Computed values

In2O3 (diindium trioxide) [Pbcn], F_O defect (site 1 of 2), site fraction 1/24; r2SCAN; calculated widest gap near the Fermi level: 1.383 eV; calculated gap between filled and empty levels: 0.000 eV [measured: undoped In2O3 (cubic bixbyite, Ia-3): band gap = 2.9 eV]
rock-salt sodium fluoride; MACE-MPA-0 (machine-learned potential); bulk modulus: 38 GPa [measured: bulk modulus = 48.53 GPa (NaCl structure, 298 K, from single-crystal elastic constants)]
Nb3CN2 [Immm]; PBEsol; density of states within about 0.2 eV of the Fermi level: 0.412 states/eV per atom
Ga3AsSb2 [Imm2], (0 1 0) slab, 6.4 Å thick; PBEsol+D3(BJ); calculated smallest direct gap: 0.648 eV
delta-hafnium(III) nitride, neutral V_N defect, calculated in a cell of 32 atoms; r2SCAN; mean outward shift of the defect site's first shell of neighbours: -0.043 Å; largest shift of a host atom: 0.043 Å
PdPtS2 [Pmm2], (110) surface, 15.1 Å film; PBEsol; surface energy: 0.81 J/m²
Bi2ZnSe4 [R-3m], sheet, number of layers: 1; PET-OMAD-S+D3(BJ) (machine-learned potential); cleavage energy: 0.69 J/m²
C40 tantalum disilicide, (0001) slab, 6.6 Å thick; PBEsol; work function: 4.29 eV [measured: TaSi2 (P6222): work function = 4.71 eV (298 K)]